Calculated properties

In experiments on unstrained SnCoMn2 (F-43m), the saturation moment per atom is 0.745 μB (polycrystal, 5 K, SQUID). We ran r²SCAN on cubic SnCoMn₂ (F4̄3m, No. 216) (+1.2% uniaxial deformation along [111]) and found that its magnetization M is 2.25 μB/atom.
Experiment gives Mn2As2O7 (C2/m) a = 6.745, b = 8.756, c = 4.8 Å (295 K, X-ray diffraction, on the paper's own axes). We ran GGA-PBEsol on thortveitite-type manganese pyroarsenate (remark: not the ground state) and found that its lattice constant a is 6.683 Å, its b lattice parameter is 8.720 Å, its unit-cell parameter c is 4.835 Å, its ρ is 4.490 g/cm^3, its mean nearest-neighbour distance is 1.772 Å and its β (conventional cell) is 102.6 degrees.
We ran PET-MAD-S 1.6 (machine-learned potential) on rhombohedral ordered HgSe₀.₇₅Te₀.₂₅ (R3m, No. 160) (under biaxial strain of +1.2% in the (112̄0) plane) and found that its V/N is 31.6 A^3/atom.
When tetragonal Cu₂AuMg (I4/mmm, No. 139) is calculated with TPSS, the formation energy from the elements is -0.19 eV/atom.